Simulation summary

Within DFT-r2SCAN, Al3LaSrO7 (#35) is found to have an average volume per atom of 14 Å3/atom.

V2PbBaO7 (#14) was studied in r2SCAN+rVV10, where its average volume per atom equals 16 Å3/atom.

Within r2SCAN+rVV10, HgTe6 (#15) is found to have an average volume per atom of 33 Å3/atom.

GeSi4O2S4 (#119) was studied in DFT-r2SCAN, where its average volume per atom equals 23 Å3/atom.

SnS (P213) was studied in r2SCAN+rVV10, where its average volume per atom equals 27 Å3/atom. In the lab, SnS (Pnma) shows a volume of 24.19 Å³/atom (diffraction).

TaNbO5 (P-1) was studied in DFT-r2SCAN, where its average volume per atom equals 12 Å3/atom.

HfZnF6 (#225) was studied in PBE0, where its average volume per atom equals 16 Å3/atom.

Within DFT-r2SCAN, FeMn2Si6 (#123) is found to have an average volume per atom of 13 Å3/atom.

Sn4Pa (#123) was studied in DFT-PBEsol, where its average volume per atom equals 25 Å3/atom.

Within DFT-r2SCAN, CrMo3Ti2C6 (#156) is found to have an average volume per atom of 10 Å3/atom.

Within r2SCAN+rVV10, Hg13Cd2As8Cl12 (P21/c) is found to have an average volume per atom of 26 Å3/atom.

W4Li2O8I3Br7 (#2) was studied in r2SCAN+rVV10, where its average volume per atom equals 23 Å3/atom.

Within r2SCAN+U, Cu6TiGeTa6O22 (#148) is found to have an average volume per atom of 11 Å3/atom.

BiDyO4 (#88) was studied in DFT-HSE06, where its average volume per atom equals 13 Å3/atom.

BiTlLiNa (#129) was studied in DFT-r2SCAN, where its average volume per atom equals 25 Å3/atom.

GaZn2O2N (#36) was studied in DFT-HSE06, where its average volume per atom equals 12 Å3/atom.

Al5Ga3Nb2Si2 (#150) was studied in DFT-PBEsol, where its average volume per atom equals 16 Å3/atom.

Within r2SCAN+rVV10, Li3Zr3Rh3Sn2Si (Imm2) is found to have an average volume per atom of 16 Å3/atom.

Within DFT-r2SCAN, GaTi3C4 (#221) is found to have an average volume per atom of 10 Å3/atom.

Within DFT-r2SCAN, BeNa2K2P2 (#166) is found to have an average volume per atom of 28 Å3/atom.

Cd2Mg6SeS7 (#156) was studied in DFT-r2SCAN, where its average volume per atom equals 24 Å3/atom.

Within r2SCAN+rVV10, Cs3AsTe3 (#198) is found to have an average volume per atom of 49 Å3/atom.

Ta3Ti3C4N2 (#164) was studied in DFT-r2SCAN, where its average volume per atom equals 10 Å3/atom.

VTiB4 (#191) was studied in DFT-r2SCAN, where its average volume per atom equals 8 Å3/atom.